Compound & Space group & System & Method & Result & measured \\
\hline
B1 Cu1 Te2 & I-42d, #122 & - & a fit to the RPA's screening (on r²SCAN's bands) & range-separation parameter μ 1.26 Å⁻¹ & - \\
α-platinic oxide & P-3m1, #164 & - & optB86b-vdW & net spin moment 0.0 μ_B/atom & - \\
HgSnSCl2 & Cmcm & (110) surface & r2SCAN meta-GGA & surface energy γ 0.2 J m-2 & - \\
CsInF3 (cesium indium fluoride) & Fm-3m, #225 & - & r2SCAN meta-GGA & mean atomic volume 21 Å3/atom & - \\
Ge1 O6 Sn2 & P21/c, #14 & - & HSE06 hybrid DFT & theoretical bandgap energy 2.9 eV & - \\
Mg32 S6 Se25 Te1 & P3m1, #156 & (0001) facet & r2SCAN meta-GGA & surface energy γ 0.6 J m-2 & - \\
Ca2 Ge1 Hf1 O6 & P21/c, #14 & - & HSE06 hybrid DFT & theoretical bandgap energy 6.3 eV & - \\
YZnAsO & P4/nmm & - & HSE06 hybrid DFT & theoretical bandgap energy 1.8 eV & band gap 1.9 eV (optical) \\